Simulation summary

## SiGe (R3̄m, rhombohedral), ε_biax = +2% in the (112̄0) plane
PET-OMat-S (machine-learned potential) results
remark: without LO-TO splitting
highest phonon wavenumber at q = 0 (without LO–TO splitting): 465 cm^-1
expt.: Si0.5Ge0.5 (diamond-type random alloy, Fd-3m): highest zone-centre phonon = 490 cm⁻¹ (film, 300 K, Raman scattering)

## BaSr₂In₄O₉ (R32, rhombohedral)
r2SCAN results
remark: doubtful: two programs disagree under PBEsol
average distance from Ba to its 3 nearest neighbors: 2.627 Å

## CsKH₂ (R3m, rhombohedral)
AFQMC results
cohesive energy (E_coh): 1.809 eV atom⁻¹

## ZnPS₃ (C2/m, monoclinic)
r²SCAN+D3(BJ) results
average volume per atom: 19.7 Å³/atom

## TaPtAl (Imma)
r2SCAN results
calculated bandgap: 0.00 eV

## Ag2In2SeS3 (C2)
PBEsol results
min. optical phonon freq. at Γ (imag. as negative): 27.76 cm^-1

## Bi₂S₂Te (C2/m, monoclinic)
GLLB-SC results
remark: doubtful
electron effective mass m*: 0.22 m_0

## L21 MnRh₂Sn
HSE12 results
average volume per atom: 15.3 Å³/atom
expt.: volume = 15.27 Å³/atom (diffraction)